Calculated properties

Measurements on CdSe (P63mc) find a formation enthalpy of -136.6 kJ/mol (α, 298.15 K, emf). At the BEEF-vdW level, cadmoselite (CdSe) shows an enthalpy of formation of -0.63 eV atom⁻¹.
Experiment gives RbBr (Fm-3m) a band gap of 7.2 eV. At the PBE level, rock-salt RbBr (Fm-3m) shows a theoretical direct gap Eg^dir of 4.18 eV.
Experimentally, CuLaOTe (P4/nmm) has a band gap of 2.4 eV (powder, optical measurement). At the r2SCAN0 level, CuLaOTe (P4/nmm) shows a theoretical direct gap Eg^dir of 3.19 eV.
In experiments on Cs2SnBr6 (Fm-3m), a = 10.77 Å (powder, diffraction). According to MS2, vacancy-ordered double perovskite Cs2SnBr6 (Fm-3m) has an a of 11.036 Å.
In experiments on CaSi2O5 (C2/c), a = 6.342 Å (single crystal, single-crystal X-ray diffraction at room pressure, on the paper's own axes). At the r2SCAN+rVV10 level, titanite-type CaSi2O5 (C2/c) shows an a of 6.326 Å, a b-axis lattice constant of 8.381 Å, a cell length c of 6.539 Å and an angle β between lattice vectors a and c of 113.14 °.
As measured, WMgO4 (P2/c) has a static permittivity of 18 (298 K, eps22 component, 5-500 kHz). According to revPBE, wolframite-type WMgO4 has a static εr of 15.4.
When RhY (Pm-3m) is measured, the formation enthalpy is -152.2 kJ/mol (powder, direct synthesis calorimetry at 1473 K). According to r2SCAN+D4, CsCl-type RhY has an enthalpy of formation of -0.86 eV atom⁻¹.
Experiment gives Bi (R-3m) a C33 of 38.1 GPa (trigonal, single crystal, 293 K, ultrasonic), a C44 of 11.5 GPa (α-As type) and a C66 of 19.4 GPa (at 290 K, by ultrasonic pulse echo overlap, on a single crystal). According to PBE+D3, rhombohedral Bi (R-3m) has an elastic stiffness constant C33 of 44.3 GPa, an elastic stiffness constant C44 of 19.4 GPa and an elastic stiffness constant C66 of 28.6 GPa.
According to vdW-DF-cx, GdFe3(BO3)4 (R32) has a Gd spin magnetic moment ms of 6.81 Bohr magnetons and a Fe spin magnetic moment ms of 3.76 Bohr magnetons.
Measurements on Rh3Ti (Pm-3m) find a volume of 13.96 Å³/atom (diffraction). According to PBE+D3, L12 Rh3Ti has an average volume per atom of 13.8 Å3/atom.
At the revPBE level, eulytine (Bi4Si3O12) shows an electronic contribution to the dielectric constant of 4.07.
Experimentally, SmS (Fm-3m) has a volume of 23.15 Å³/atom (diffraction). At the r2SCAN0 level, rock-salt SmS (4f electrons in the valence) shows an average volume per atom of 27.0 Å3/atom.
According to PBE, C15 ZrFe2 (Fd-3m) has an elastic stiffness constant C33 of 227 GPa, an elastic stiffness constant C44 of 84.1 GPa and an elastic stiffness constant C66 of 84.1 GPa.
Measurements on BaGe2 (I41/amd) find a = 4.769, c = 14.737 Å (diffraction). According to SCAN, ThSi2-type BaGe2 has an a of 4.775 Å and a cell length c of 14.784 Å.
According to r2SCAN0, SmCsGeSe4 (P212121) has an enthalpy of formation of -1.47 eV atom⁻¹.
When Zr2Ga (I4/mcm) is measured, the formation enthalpy is -160.2 kJ/mol (powder, high-temperature direct synthesis calorimetry). At the rVV10 level, intermetallic Zr2Ga (I4/mcm) shows an enthalpy of formation of -0.43 eV atom⁻¹.